The (010) surface plane of orthorhombic MgPdF4 in Cmmm (6.7 Å slab) was studied in HSE06 (remark: doubtful), where its theoretical min. direct gap equals 1.119 eV.
A (110) film of SrCaMgP2 (about 8 Å thick (on the ordered crystal's own axes), with Cd for the outermost Ca) was studied in HISS, where its theoretical min. direct gap equals 1.806 eV.
Within optB88-vdW, an ultrathin sheet of monoclinic Hf3Se4Te2 in C2/m (2-layer) is found to have a theoretical min. direct gap of 0.379 eV.
An ultrathin sheet of monoclinic HfZrS3Se in C2/m (2-layer) was studied in HSE06+D3, where its theoretical min. direct gap equals 1.607 eV.
An ultrathin sheet of monoclinic Hf3TiS3Se5 in Pm (layer count 1) was studied in vdW-DF-cx, where its theoretical min. direct gap equals 0.310 eV.
Within HSE06, the (100) surface of LaCuO3 in Pbcm (8.0 Å film) is found to have a theoretical min. direct gap of 2.258 eV.
The (100) surface plane of monoclinic Na3Tl2Br5 in C2/m (18.9 Å slab) was studied in HSE03+SOC, where its theoretical min. direct gap equals 3.654 eV.
Experiment gives La2O3 (C-form, Ia-3) an optical gap of 5.6 eV (film, onset of strong absorption, UV absorption edge). Within PBEsol+D3(BJ), La2O3 in R-3c is found to have a theoretical min. direct gap of 4.008 eV.
In the lab, bulk SrTiN2 (P4/nmm) shows a band gap of 1.63 eV (polycrystal, optical absorption edge). The (100) surface plane of tetragonal SrTiN2 in P4/nmm (17.3 Å slab) was studied in HSE06, where its theoretical min. direct gap equals 2.297 eV.
Within LAK, ScGaN2 in R-3m is found to have a theoretical min. direct gap of 3.537 eV.
Within r2SCAN+D3(BJ), the (010) surface plane of monoclinic LaAuS2 in C2/m (9.2 Å slab) is found to have a theoretical min. direct gap of 1.968 eV.
Within HSE06, tetragonal LiAlH4 in I41/a is found to have a theoretical min. direct gap of 5.038 eV.